Compound, Symmetry, Method, Volume per atom [Å3/atom], experiment
rutile stannic oxide, No. 136, rigid-ion Morse (force field), 12, volume 11.92 Å³/atom (diffraction)